DFT results

According to HSE06+D3, wurtzite BeTe (P6_3mc) has a mean atomic volume of 21 A^3/atom.

According to DFT-r2SCAN, platinum aluminum oxide (Pt2AlO6) (Pnnm) has a mean atomic volume of 10 A^3/atom.

At the r2SCAN+rVV10 level, thallium scandium selenide (TlScSe2) (R-3m) shows a mean atomic volume of 26 A^3/atom.

According to DFT-r2SCAN, TbNbRu2 intermetallic (P4/mmm) has a mean atomic volume of 18 A^3/atom.

At the vdW-DF-cx level, copper ruthenium oxide (CuRuO4) (Cmmm) shows a mean atomic volume of 10 A^3/atom.

According to DFT-r2SCAN, rhombohedral Th2Fe7 (R-3m) has a mean atomic volume of 16 A^3/atom. When Th2Fe7 (P63/mmc) is measured, the volume is 16.08 Å³/atom (diffraction).

At the r2SCAN+U level, Pb2Cu(PO4)2 (P-1) shows a mean atomic volume of 15 A^3/atom.

At the r2SCANh level, lead cadmium oxide (Pb2Cd3O7) (Cmc2_1) shows a mean atomic volume of 14 A^3/atom.

According to HSE06+D3, NaBrF4 (I4/mcm) has a mean atomic volume of 14 A^3/atom.

According to DFT-r2SCAN, Hf2Zn3 intermetallic (I4/mmm) has a mean atomic volume of 17 A^3/atom.

According to B3LYP, Ba3Hf2O7 (I4/mmm) has a mean atomic volume of 16 A^3/atom.

According to r2SCAN+rVV10, Ba2ThS6 (P42/nmc) has a mean atomic volume of 27 A^3/atom. In the lab, it shows a volume of 26.68 Å³/atom (100 K, diffraction).

According to r2SCAN+rVV10, CuAlGeSe4 (I-4) has a mean atomic volume of 23 A^3/atom.

According to DFT-r2SCAN, titanium niobium carbide (Ti5NbC3) (C2/m) has a mean atomic volume of 13 A^3/atom.

According to DFT-r2SCAN, Na2HgF6 (P21/c) (no spin) has a mean atomic volume of 14 A^3/atom.

At the DFT-r2SCAN level, B4C (Cm) shows a mean atomic volume of 7 A^3/atom.